Computed values

Calculations on Ba1 In2 [Imma] (under biaxial strain of +1.5% in the (001) plane, other dimensions fixed) with WC yield an electronic DOS in a window of about ±0.2 eV centered on the Fermi energy of 0.218 states/eV per atom, a strain energy Es of 3.643 meV atom⁻¹ and an avg. in-plane stress (+ = tension) of 1.171 GPa.
With GGA-PBEsol, we obtain for Hf1 Si2 Ta1 [P4/mmm] a formation enthalpy of -0.33 eV per atom.
Calculations on half-Heusler TiCoSb (-3% [110] uniaxial strain) with PET-OMAD-S (machine-learned potential) yield a mean phonon thermal conductivity κph at a temperature of 300 K of 19.23 W/m·K and an average lattice thermal conductivity of the isotopically pure crystal at room temperature of 19.59 W/m·K. Experiment gives unstrained TiCoSb (F-43m) a thermal conductivity of 25 W/(m K) (300 K).
With GGA-PBEsol, we obtain for As3 Be4 Na1 [P4/mmm] a volume per atom of 16.1 Å³/atom.
Calculations on Al3 Co1 Ge2 Sc3 [P-62m] ((10-10) biaxial strain, ε = +1%) with GGA-PBEsol yield an electronic DOS in a window of about ±0.2 eV centered on the Fermi energy of 0.319 states/eV per atom, a strain energy Es of 2.444 meV atom⁻¹ and an avg. in-plane stress (+ = tension) of 2.304 GPa.
With PET-OMat-S (machine-learned potential), we obtain for Al1 Ni7 [I4/mmm] ((100) biaxial strain, ε = -1.5%) a volume per atom of 10.9 Å³/atom.
Calculations on PbHg4Se2Te3 [I-4m2] with LDA yield a volume per atom of 32.4 Å³/atom.
Calculations on Zn2SSe [P3m1] with LDA+U yield a volume per atom of 19.7 Å³/atom.
With GGA-PBEsol, we obtain for AgCdInSe3 [Cm] (remark: without LO-TO splitting) a highest-frequency Γ mode without LO–TO splitting of 217 cm^-1.
With GGA-PBEsol, we obtain for Pb3 Se3 Sn1 Te1 [R3m] a c44 of 46.86 GPa, a Poisson's ratio (Voigt–Reuss–Hill average) of 0.261, a longitudinal sound velocity vl (polycrystalline) of 3.361 km/s, an aggregate shear-wave velocity VS of 1.911 km/s and an elastic Debye temperature θD of 205.8 K.
With r²SCAN, we obtain for B4 Co2 La1 Ru2 Y1 [C222] (-0.75% [100] uniaxial strain) a longest Co–neighbour distance in the first coordination sphere of 2.050 Å and a mean transverse normal strain of 0.161 %.
Calculations on K2 Rb2 S1 Se1 [Pmn21] ((010) biaxial strain, ε = +0.5%) with GGA-PBEsol yield a strain energy Es of 0.193 meV atom⁻¹ and an avg. in-plane stress (+ = tension) of 0.184 GPa.